First-principles data

mBJ gives KMgNiO₆I [P312] ((0001) in-plane biaxial strain of +2.4%) a theoretical band gap of 3.90 eV.
PBE0@PBE predicts that Cs2HfI6 [Fm-3m] has a theoretical band gap of 3.94 eV.
Experimentally, Ga0.75Al0.25N (alloy, P63mc) has a band gap of 3.95 eV (film, 106 nm, 300 K, spectroscopic ellipsometry). GW (G₀W₀@PBEsol) gives ordered Ga₀.₇₅Al₀.₂₅N [P3m1] ((0001) in-plane biaxial strain of +0.5%) a theoretical band gap of 3.78 eV.
LDA gives Mn₂SbPSe₆ [R3] a theoretical band gap of 0.00 eV.
In experiments on unstrained SnO (P4/nmm), the band gap is 0.7 eV. optB86b-vdW gives SnO [Pmn21] (+1.2% biaxial strain in the (010) plane) a theoretical band gap of 1.38 eV.
In experiments on ZrO2 (P42/nmc), the band gap is 5.8 eV (tetragonal). HSE06 gives ZrO2 [P42/nmc] a theoretical band gap of 5.73 eV.
r2SCAN gives RbTe2Se6 [R-3m] (at 1 GPa) a theoretical band gap of 0.00 eV.
In the lab, MgF2 (P42/mnm) shows a band gap of 12.2 eV. PBEsol predicts that magnesium fluoride (MgF₂) [P3₁21] has a theoretical band gap of 6.51 eV.